First-principles data

With PET-OMat-S+D3(BJ) (machine-learned potential), we obtain for MgZnHg6SeSTe6 in R3m (+1.5% biaxial strain in the (0001) plane) a ΔE vs. the undeformed cell of 3.171 meV per atom and an avg. in-plane stress (+ = tension) of 1.039 GPa.

With DFT-PBEsol, we obtain for a two-dimensional crystal of ScSbTe3 an EA of 4.9 eV.

Calculations on rhombohedral Ni2Co2RuSi10 in R-3m, No. 166 with DFT-PBE (remark: doubtful: it includes the strain energy of another functional's geometry) yield an enthalpy of formation of -0.3 eV atom⁻¹.

With DFT-HSE06, we obtain for monoclinic Ge4S2TeSe in Pm, No. 6 a calculated band gap Eg of 1.2 eV.

With DFT (LDA), we obtain for zincite (zinc oxide) an electron band mass of 0.15 m_e. Experimentally, ZnO (P63mc) has an electron mass of 0.27 m_e (wurtzite).

With DFT-r2SCAN, we obtain for orthorhombic MoW3O12 in Amm2, No. 38 (+2.4% uniaxial strain along [010], other dimensions held) (remark: doubtful) an electron band mass of 0.27 m_e.

With DFT-PBEsol, we obtain for ZrSiC2 in P3m1 (+2% biaxial strain in the (0001) plane) a V/N of 13 Å³ per atom.

With HSEsol, we obtain for Sc2GaBiO6 in Cm a calculated smallest valence-to-conduction band gap at the same k-point of 3.386 eV.

Calculations on rhombohedral AlGaO3 in R32, No. 155 (-1.2% biaxial strain in the (10-10) plane) with DFT-PBE yield a calculated band gap Eg of 3.9 eV. Experimentally, AlGaO3 (alloy, R-3c) has a band gap of 6.45 eV (film, XPS energy-loss onset).

Calculations on stannite-type copper zinc germanium sulfide with PBEsol+D3(BJ)+U yield a V/N of 17 Å³ per atom.

With r2SCAN+D3(BJ)-ATM, we obtain for Zn2SSe in P-4m2 an enthalpy of formation of -0.9 eV atom⁻¹.

With SevenNet-0 (machine-learned potential), we obtain for rhombohedral AlGa4SbAs4 in R3m, No. 160 an elastic stiffness c44 of 18.50 GPa, a Hill-averaged Poisson ratio of 0.314, a Vickers hardness (empirical model) of 3.402 GPa, a speed of sound (longitudinal, polycrystalline) of 4.137 km/s, a S-wave velocity of the polycrystalline material of 2.152 km/s and a Debye temperature (elastic) of 245.8 K.

Calculations on rhombohedral GaInSeTe in R3m, No. 160 (+1.5% biaxial strain in the (0001) plane) with PBE+D3(BJ) yield a ΔE vs. the undeformed cell of 3.031 meV per atom and an avg. in-plane stress (+ = tension) of 1.113 GPa.

With PBE+D3(BJ), we obtain for tetragonal Rb2FBr in P4/mbm, No. 127 a V/N of 30 Å³ per atom.

With DFT-PBEsol, we obtain for trigonal Ga2PAs in P3m1, No. 156 a lattice parameter a of 3.909 angstrom, a length of lattice vector c of 6.448 angstrom, a crystallographic density Dx of 4.775 g/cc, an average nearest-neighbor distance of 2.382 angstrom, a shortest Ga–neighbor distance in the first coordination shell of 2.365 angstrom and a maximum first-shell bond length around gallium of 2.454 angstrom.

With r2SCAN+rVV10, we obtain for monoclinic ZrGeSiO6 in P2, No. 3 (remark: doubtful: it includes the strain energy of another functional's geometry) an enthalpy of formation of -2.7 eV atom⁻¹.

With TPSS, we obtain for trigonal GeSi3C3Sn in P3m1, No. 156 (at 3 GPa) a V/N of 14 Å³ per atom.

With PBE+D3, we obtain for a two-dimensional crystal of PbMgO2 (remark: doubtful) an EA of 1.3 eV.

Calculations on wurtzite AlN in P63mc (-0.75% uniaxial strain along [11-20]) with DFT-PBEsol yield a minimum optical phonon frequency ω_min at the Γ point (imaginary modes negative) of 233.1 cm-1 and a direction-averaged optical dielectric constant of 4.558. In experiments on unstrained AlN (P63mc), the electronic permittivity is 4.6.

Calculations on orthorhombic V4Cu3AgO12 in Immm, No. 71 with PBE+U yield a maximum local spin moment of 1.110 μB.

Calculations on NbW5 in Cmmm with PET-MAD-S 1.6 (machine-learned potential) yield a V/N of 16 Å³ per atom.

With PET-OMat-S (machine-learned potential), we obtain for orthorhombic Hf7ZrSi8 in Cmmm, No. 65 (remark: without LO-TO splitting) a highest optical phonon frequency at Γ of 342 cm-1.

Calculations on B3P2As in I-4m2 (+1% uniaxial strain along [100], other dimensions held) with r2SCAN+D3(BJ) yield a reciprocal of the direction-averaged inverse hole effective mass of 0.251 m_e, a ΔE vs. the undeformed cell of 1.286 meV per atom and a uniaxial stress (+ tensile, − compressive) of 3.851 GPa.

With DFT (LDA), we obtain for D022 Al3Mo (+0.8% uniaxial strain along [110]) an electronic density of states near the Fermi level (within about 0.2 eV) of 0.787 states/eV per atom and an average electron speed at the Fermi level of 2.960 10⁵ m/s.

Calculations on cubic LaTi3B in Pm-3m, No. 221 with MACE-MPA-0 (machine-learned potential) yield a bulk modulus B of 62 GPa.

Calculations on trigonal Cd6S3SeTe2 in P3m1, No. 156 (+2% biaxial strain in the (11-20) plane) with Stillinger-Weber (force field) yield a V/N of 29 Å³ per atom.

With PET-OMat-S (machine-learned potential), we obtain for β1-ZnNi an elastic stiffness c44 of 105.7 GPa, a Hill-averaged Poisson ratio of 0.321, a speed of sound (longitudinal, polycrystalline) of 5.175 km/s, a S-wave velocity of the polycrystalline material of 2.658 km/s and a Debye temperature (elastic) of 387.0 K.

With PET-OMat-S (machine-learned potential), we obtain for AgAuNi2In8 in P422 a V/N of 21 Å³ per atom.

Calculations on FeNiCdZn in Pmm2 (+2.4% biaxial strain in the (001) plane) with DFT-PBE yield a lattice parameter a of 2.821 angstrom, a unit cell dimension b of 4.478 angstrom, a length of lattice vector c of 4.654 angstrom, a crystallographic density Dx of 8.258 g/cc, an average nearest-neighbor distance of 2.638 angstrom and a shortest Ni–neighbor distance in the first coordination shell of 2.564 angstrom.

With DFT-r2SCAN, we obtain for Cd3Hg3Zn2Se8 in Cmm2 (+0.8% biaxial strain in the (001) plane) a ΔE vs. the undeformed cell of 0.515 meV per atom and an avg. in-plane stress (+ = tension) of 0.376 GPa.

With RPBE, we obtain for tetragonal Al2NiRh in P4/mmm, No. 123 an electronic density of states near the Fermi level (within about 0.2 eV) of 0.439 states/eV per atom and an average electron speed at the Fermi level of 4.632 10⁵ m/s.

Calculations on tetragonal NiCo2Fe3 in P4/mmm, No. 123 with WC yield an electronic density of states near the Fermi level (within about 0.2 eV) of 1.029 states/eV per atom, a spin polarisation in the vicinity of the Fermi level of -71.33 % and a maximum local spin moment of 2.807 μB.